Sc2CrS4 in C2/m, monoclinic
functional: GGA-PBEsol
remark: without LO-TO splitting
highest phonon wavenumber at q = 0 (without LO–TO splitting): 343 cm^-1

TiTa4 in R-3m, rhombohedral, -1.2% biaxial strain in the (0001) plane
functional: r²SCAN
remark: without LO-TO splitting
highest phonon wavenumber at q = 0 (without LO–TO splitting): 192 cm^-1

K2MgBrClI2 in Immm, orthorhombic
functional: r²SCAN
remark: without LO-TO splitting
highest phonon wavenumber at q = 0 (without LO–TO splitting): 271 cm^-1

3R-TaS2 in R3m, -1% uniaxial strain along [0001]
functional: rVV10
remark: without LO-TO splitting
highest phonon wavenumber at q = 0 (without LO–TO splitting): 386 cm^-1
measured: unstrained TaS2 (2H, P63/mmc): highest zone-centre phonon = 400 cm⁻¹ (Raman spectroscopy)

YTlGeCl6 in P312, trigonal, on the lattice of YTlGeBr6
functional: r²SCAN
remark: without LO-TO splitting
highest phonon wavenumber at q = 0 (without LO–TO splitting): 241 cm^-1

CaNi2AgZn2 in P-3m1, trigonal
functional: GGA-PBEsol
remark: without LO-TO splitting
highest phonon wavenumber at q = 0 (without LO–TO splitting): 230 cm^-1

Mg3Pt2In in P4/mmm
functional: r²SCAN
remark: without LO-TO splitting
highest phonon wavenumber at q = 0 (without LO–TO splitting): 321 cm^-1

Ru3Pt2Ni in P4/mmm, tetragonal, +0.75% biaxial strain in the (100) plane
functional: r²SCAN
remark: without LO-TO splitting
highest phonon wavenumber at q = 0 (without LO–TO splitting): 242 cm^-1

Ti3Os in Immm
functional: MACE-MPA-0 (machine-learned potential)
remark: without LO-TO splitting
highest phonon wavenumber at q = 0 (without LO–TO splitting): 223 cm^-1

SrPt5 in P6/mmm, +2.4% biaxial strain in the (10-10) plane
functional: GGA-PBEsol
remark: without LO-TO splitting
highest phonon wavenumber at q = 0 (without LO–TO splitting): 212 cm^-1

Sn7C in Pmm2, orthorhombic, +1.5% uniaxial strain along [001], other dimensions held
functional: SevenNet-l3i5 (machine-learned potential)
remark: without LO-TO splitting
highest phonon wavenumber at q = 0 (without LO–TO splitting): 398 cm^-1

ordered TaSi1.5Ge0.5C2 in I-4m2, tetragonal, -3% biaxial strain in the (110) plane
functional: GGA-PBEsol
remark: without LO-TO splitting
highest phonon wavenumber at q = 0 (without LO–TO splitting): 787 cm^-1

LaZrGe in P4/nmm, tetragonal
functional: HSE
remark: without LO-TO splitting
highest phonon wavenumber at q = 0 (without LO–TO splitting): 235 cm^-1

BiF3 in Cmcm, orthorhombic
functional: PBEsol+D3(BJ)
remark: without LO-TO splitting
highest phonon wavenumber at q = 0 (without LO–TO splitting): 429 cm^-1

Ir2CuZn in P4mm, tetragonal, +1.5% uniaxial strain along [100]
functional: GGA-PBEsol
remark: without LO-TO splitting
highest phonon wavenumber at q = 0 (without LO–TO splitting): 229 cm^-1

Ba4PtP in P2/m, +1% biaxial strain in the (010) plane, other dimensions held
functional: r²SCAN
remark: without LO-TO splitting
highest phonon wavenumber at q = 0 (without LO–TO splitting): 206 cm^-1